Computed values

We ran r²SCANh on Zn5HfV5BO21 (space group P1) and found that its volume per atom is 11.8 Å^3/atom.
When K16Cd8OTe15 (space group P-1) is calculated with r²SCAN+rVV10, the volume per atom is 36.3 Å^3/atom.
When P₂SrZn₂ (space group #164) is calculated with LAK, the volume per atom is 21.2 Å^3/atom.
We ran r²SCAN+rVV10 on orthorhombic lanthanum indium oxide and found that its volume per atom is 13.3 Å^3/atom. As measured, it has a volume of 13.97 Å³/atom (295 K, diffraction).
When Br₂Cl₇H₄K₁₁O₂₄Pt₄S₈ (space group #1) is calculated with DFT (r2SCAN), the volume per atom is 19.1 Å^3/atom.
When La3PbC (space group Pm-3m) is calculated with r²SCAN+rVV10, the volume per atom is 28.4 Å^3/atom.
When Ge2ClF3 (space group P212121) is calculated with r²SCAN+rVV10, the volume per atom is 18.4 Å^3/atom.
When Mg2Co2SnGe (space group P4/nmm) is calculated with DFT (r2SCAN), the volume per atom is 17.0 Å^3/atom.